Computed values

Crystal; Symmetry; Method; Volume per atom [Å³/atom]; experimental value
GeNi2Zn; Fm-3m, cubic; PBEsol; 11.7; -
TiO2; P3121; LDA+U; 20.2; TiO2 (P42/mnm): volume 10.38 Å³/atom (diffraction)